Simulation summary

Compound	Space group	Case	experiment	Method	Remark	Result
TiMoS3Te	P3m1, trigonal	Bi_Mo center (next to 6 S), 1/6 substitution	-	r2SCAN+D3(BJ)	-	lattice constant a 3.417 Å; lattice constant c 24.93 Å; mean distance from the doped site to its 6 nearest neighbours 2.752 Å; change in volume per atom 4.196 %
V2WB6	P6/mmm	Mo substituting for V, 1 in 6	-	r²SCAN	-	lattice constant a 5.241 Å; lattice constant c 3.117 Å; mean distance from the doped site to its 12 nearest neighbours 2.365 Å; change in volume per atom 1.319 %
ε-dititanium nitride	P4_2/mnm, tetragonal	W_Ti center, 1/16 substitution	-	r²SCAN	-	lattice constant a 4.932 Å; lattice constant c 3.020 Å; mean distance from the doped site to its 3 nearest neighbours 2.091 Å; change in volume per atom -0.220 %
HgZnSe2	I-42d, tetragonal	Bi_Hg center, 1/10 substitution	-	r²SCAN	-	lattice constant a 5.995 Å; lattice constant c 11.76 Å; mean distance from the doped site to its 4 nearest neighbours 2.838 Å; change in volume per atom 2.240 %
BaHfS3	R-3c	-	-	r²SCAN	-	lattice constant a 7.093 Å; lattice constant c 17.00 Å
Pd6NiAu2Sn6	P3m1	In substituting for Sn (site 4 of 6), 1 in 18	-	r²SCAN	-	lattice constant a 4.428 Å; lattice constant c 16.67 Å; mean distance from the doped site to its 6 nearest neighbours 2.730 Å; change in volume per atom -0.202 %
LuWO4Cl	P-1, triclinic	F_Cl center, 1/4 substitution	-	PBEsol	-	lattice constant a 6.041 Å; lattice constant b 6.706 Å; lattice constant c 6.677 Å; mean distance from the doped site to its 2 nearest neighbours 2.168 Å; change in volume per atom -0.627 %
GaAlP2	P21/m	-	-	HSE06	-	lattice constant a 6.677 Å; lattice constant b 3.857 Å; lattice constant c 6.833 Å; density 3.166 g/cm³; mean distance to the nearest neighbour 2.297 Å; β of the conventional cell 109.0 °
La2Ag3Ni	Pmm2, orthorhombic	-	-	r²SCAN	-	lattice constant a 3.770 Å; lattice constant b 4.725 Å; lattice constant c 7.912 Å; density 7.776 g/cm³; mean distance to the nearest neighbour 2.776 Å; mean distance from Ni to its 3 nearest neighbours 2.627 Å
Cr2TiNbN4	P1, triclinic	Cl_N center (site 5 of 8), 1/16 substitution	-	PBEsol	-	lattice constant a 2.993 Å; lattice constant b 5.150 Å; lattice constant c 9.997 Å; mean distance from the doped site to its 6 nearest neighbours 2.406 Å; change in volume per atom 3.183 %
SrP	P-62m, hexagonal	-	a = 8.04, c = 6.031 Å (diffraction)	r²SCAN	-	lattice constant a 8.077 Å; lattice constant c 6.051 Å
GdNiAl	P-62m, hexagonal	-	a = 7.013, c = 3.914 Å (polycrystal, powder X-ray diffraction)	PBEsol	-	lattice constant a 6.896 Å; lattice constant c 3.891 Å; density 7.552 g/cm³; mean distance to the nearest neighbour 2.671 Å; mean distance from Al to its 12 nearest neighbours 2.910 Å
ScFe4Al8	I4/mmm	-	a = 8.623, c = 5.008 Å (8 K)	PBEsol	-	lattice constant a 8.519 Å; lattice constant c 4.950 Å
TlBC4N4	C2/c	-	-	r²SCAN	-	lattice constant a 9.943 Å; lattice constant b 14.38 Å; lattice constant c 7.031 Å
ScAlN2	Pmc21	-	-	PBEsol	doubtful	lattice constant a 3.397 Å; lattice constant b 6.101 Å; lattice constant c 4.519 Å; mean distance from Al to its 4 nearest neighbours 1.940 Å
scheelite-type YVO4	I41/a	Sb substituting for V, 1 in 4	-	r²SCAN	-	lattice constant a 5.091 Å; lattice constant c 11.16 Å; mean distance from the doped site to its 4 nearest neighbours 1.883 Å; change in volume per atom 1.911 %
C15 NbCr2	-	Na_Cr center, 1/16 substitution	-	r²SCAN	-	lattice constant a 6.957 Å; mean distance from the doped site to its 6 nearest neighbours 2.583 Å; change in volume per atom 1.865 %
Sc2PtPdGa4	-	(010) film, film thickness ~8 Å, plane indexed on the ordered lattice	-	PBEsol	-	lattice constant a 6.432 Å; lattice constant b 9.732 Å; mean distance to the nearest neighbour 2.592 Å; height between the outermost atoms 6.500 Å
In2Al2PAs3	P-4m2, tetragonal	-	-	r²SCAN	-	lattice constant a 4.127 Å; lattice constant c 11.69 Å
YIn6GaN8	P-42m, tetragonal	Hg_In center (site 3 of 3), 1/12 substitution	-	r²SCAN	-	lattice constant a 5.017 Å; lattice constant c 9.786 Å; mean distance from the doped site to its 4 nearest neighbours 2.277 Å; change in volume per atom 0.572 %
η-manganese(II) nitride	-	-	a = 2.977, c = 12.265 Å (powder, XRD Rietveld refinement)	r²SCAN	not the ground state	lattice constant a 2.930 Å; lattice constant c 12.06 Å
B2 VRu	Pm-3m	Cu substituting for V, 25% Cu	-	r²SCAN	-	lattice constant a 2.971 Å; mean distance from the doped site to its 8 nearest neighbours 2.573 Å; change in volume per atom -1.547 %
TiTa3Co8	P-4m2, tetragonal	Nb_Ta center (next to 12 Co and 4 Ta), 1/6 substitution	-	r²SCAN	-	lattice constant a 4.767 Å; lattice constant c 6.726 Å; mean distance from the doped site to its 16 nearest neighbours 2.832 Å; change in volume per atom 0.167 %
Ti4Ru2NiAl9	P4mm, tetragonal	Hf_Ti center (site 4 of 4), 1/8 substitution	-	r²SCAN	-	lattice constant a 3.914 Å; lattice constant c 15.58 Å; mean distance from the doped site to its 12 nearest neighbours 2.812 Å; change in volume per atom 1.179 %